DFT results

| compound | symmetry | system | method | remark | result | experimental value |
|---|---|---|---|---|---|---|
| GaCdPS | No. 160 | - | DFT (r2SCAN) | - | pressure coefficient dω/dp of the highest optical phonon 6.1 cm-1/GPa; γ_i of the highest-frequency mode 1.28; minimum mode Grüneisen parameter for frequencies at or above 50 cm-1 -1.6; bulk modulus B 72 GPa | - |
| Sr₂BaAs₄ | No. 43 | T = 600 K | r2SCAN+rVV10 | - | force from third-order IFCs as % of that from second-order IFCs at classical thermal displacements 30; Γ_4ph as a percentage of Γ_total for heat-carrying phonons 9; coherence contribution to lattice thermal conductivity in percent 23 | - |
| RuSrBa₂O₆ | No. 87 | - | DFT (r2SCAN) | - | average on-site force constant of Ba 67 N/m; average on-site force constant of Sr 162 N/m; average on-site force constant of Ru 568 N/m; average on-site force constant of O 144 N/m | - |
| K3LiSi4 | Pnma | - | DFT (r2SCAN) | - | average on-site force constant of K 24 N/m; average on-site force constant of Li 43 N/m; average on-site force constant of Si 128 N/m | - |
| hexagonal NbSi₂ | - | - | DFT (r2SCAN) | - | dimensionless electron–phonon coupling (EPC) strength λ 0.36; relative contribution of the three lowest phonon branches to λ 23 %; superconducting transition temperature 0.22 K; anisotropic superconducting transition temperature 0.24 K; McMillan T_c 0.25 K; critical temperature T_c estimated with the Allen–Dynes equation 0.25 K | superconducting temperature 0.13 K |
| Sn₃Zr₅B | No. 193 | - | DFT (r2SCAN) | - | elastic compliance sum S11 + S12 at 0 K 3.76 1/TPa; elastic compliance constant s13 at T = 0 K -1.06 1/TPa; elastic compliance constant s33 at T = 0 K 5.43 1/TPa | - |
| CuMg14AlO16 | Pmmm | - | DFT (r2SCAN) | - | frequency of the strongest IR mode 342 cm-1; IR intensity of the most intense mode 2712 km/mol; total infrared intensity 19695 km/mol; highest longitudinal-optic (LO) polar mode frequency 775 cm-1 | - |
| VMnCa₂O₆ | No. 11 | - | r2SCAN+U and HSE06 | has imaginary modes | high-frequency dielectric constant ε_∞ 5.93; real part of the refractive index 2.44; n_max − n_min 0.120; electronic zero-frequency reflectivity R(0) 0.175; electronic contribution to the polarizability 16.2 Å³ per formula unit; highest longitudinal-optic (LO) polar mode frequency 804 cm-1 | - |